At the AM05 level, ScAg2 (P6/mmm) (at 3 GPa) shows a density of states within about 0.2 eV of the Fermi energy of 0.930 states/eV per atom and an average band velocity magnitude at E_F of 4.140 10⁵ m/s.
At the DFT-PBE level, MnTiAsBi (P3m1) (constrained to the MnTiAsSb lattice) shows a density of states within about 0.2 eV of the Fermi energy of 0.677 states/eV per atom, an average band velocity magnitude at E_F of 2.924 10⁵ m/s, a spin polarization near the Fermi level of 19.57 % and a maximum local spin moment of 2.915 μ_B.
According to DFT (r2SCAN), a 2D sheet of FeSe (remark: doubtful) has a density of states within about 0.2 eV of the Fermi energy of 0.675 states/eV per atom.
According to DFT-PBEsol, AuCu3-type YSn3 (Pm-3m) (remark: doubtful) has a density of states within about 0.2 eV of the Fermi energy of 0.458 states/eV per atom and an average band velocity magnitude at E_F of 7.106 10⁵ m/s.
At the DFT-PBEsol level, a 2D sheet of HfNbS4 (constrained to the HfNbSe4 lattice) shows a density of states within about 0.2 eV of the Fermi energy of 0.482 states/eV per atom.
At the DFT (LDA) level, a sheet of CrAsSe4 (-3% biaxial strain in its plane) shows a density of states within about 0.2 eV of the Fermi energy of 0.535 states/eV per atom, a spin polarization near the Fermi level of 48.00 %, a maximum local spin moment of 1.973 μ_B, an E_strained − E_unstrained of 20.76 meV/atom and a mean normal membrane stress (tension positive) of -3.319 N/m.
At the PW91 level, Pt4SiGe3 (Pm) ((010)-plane biaxial strain: +0.5%) shows a density of states within about 0.2 eV of the Fermi energy of 0.244 states/eV per atom.
According to WC, FeS (P63/mmc) has a density of states within about 0.2 eV of the Fermi energy of 1.054 states/eV per atom, an average band velocity magnitude at E_F of 2.498 10⁵ m/s and a spin polarization near the Fermi level of -14.40 %.
According to DFT (r2SCAN), Co (Fm-3m) has a density of states within about 0.2 eV of the Fermi energy of 0.697 states/eV per atom, an average band velocity magnitude at E_F of 5.316 10⁵ m/s, a spin polarization near the Fermi level of -65.76 % and a maximum local spin moment of 1.951 μ_B. When Co (cubic close-packed (fcc), nanocrystalline, Fm-3m) is measured, the ordered moment is 1.8 μB (film, 21.6 nm, for Co, 300 K, SQUID magnetometry).
According to DFT-PBEsol, MnFeCo (I4mm) (+2% uniaxial strain along [100]) has a density of states within about 0.2 eV of the Fermi energy of 1.136 states/eV per atom, an average band velocity magnitude at E_F of 2.695 10⁵ m/s, a maximum local spin moment of 2.377 μ_B, an E_strained − E_unstrained of 1.932 meV/atom and a stress along the uniaxial loading direction (positive for tension) of 2.860 GPa.
According to revPBE, Li2IrOsO6 (R-3) ((0001)-plane biaxial strain: -3%) has a density of states within about 0.2 eV of the Fermi energy of 0.445 states/eV per atom.
At the rev-vdW-DF2 level, Ge2BiGaTe5 (R3m) shows a density of states within about 0.2 eV of the Fermi energy of 0.315 states/eV per atom.